Computed values

[r2SCAN] Sc3ZrNi2 in P4/mmm: mean atomic volume = 18.3 A^3/atom
[WC] Pd2In3Bi in Fmm2: calculated Eg = 0.00 eV
[DD-r2SCANH] NaZrPO5 in C2/c, biaxially strained by +3.6% in the (001) plane, cell otherwise fixed: calculated minimum direct band gap = 7.396 eV, median of the energy distribution of optical transitions = 13.45 eV
[r2SCAN] WGe2 in I4/mmm, +3.6% biaxial strain in the (001) plane, other dimensions held: DOS near EF (about ±0.2 eV) = 0.206 states/eV per atom, mean magnitude of the group velocity on the Fermi surface = 4.133 10⁵ m/s, elastic strain energy = 51.87 meV atom⁻¹, average in-plane normal stress (+ tensile, − compressive) = 13.99 GPa
[PBEsol] KCa2BiO5 in Immm: E_f = -1.98 eV atom⁻¹
[r2SCAN] MgMnCoPt in F-43m, in the MgMnRhPt lattice: elastic Debye temperature θD = 310.2 K
[N12] Pb6SSe4Te in P3m1, +2.4% biaxial strain in the (0001) plane: mean atomic volume = 30.0 A^3/atom
[r2SCAN] RhGa in P213, (001) plane strained biaxially by -1%: mean atomic volume = 13.9 A^3/atom [observed: unstrained RhGa (Pm-3m): volume = 13.55 Å³/atom (diffraction)]
[HISS] CO2 phase III: calculated minimum direct band gap = 9.778 eV
[r2SCAN] Mg2Ge2BiSb3 in C2: electron band mass = 0.04 m_0
[MACE-MPA-0 (machine-learned potential)] MoBiF6 in R-3: mean atomic volume = 18.0 A^3/atom
[SevenNet-0 (machine-learned potential)] La2Ag3Pd in Pmm2 (remark: without LO-TO splitting): highest optical phonon frequency at Γ = 163 cm^-1
[PET-OMat-S (machine-learned potential)] Mn2Fe2Ni3 in R3m, at p = 10 GPa: mean atomic volume = 10.2 A^3/atom
[MN15] Al3PAs2 in I-4m2: calculated minimum direct band gap = 3.805 eV
[PET-MAD-S 1.6 (machine-learned potential)] Ba2MgP2 in Cmc21: min. optical phonon freq. at Γ (imag. as negative) = 62.30 cm^-1
[r2SCAN] CsLi2Cl3 in P-4m2: G_Hill = 11.22 GPa, VRH-averaged elastic modulus E = 28.96 GPa, elastic constant C11 = 40.44 GPa, elastic constant C12 = 11.06 GPa, elastic constant C13 = 19.17 GPa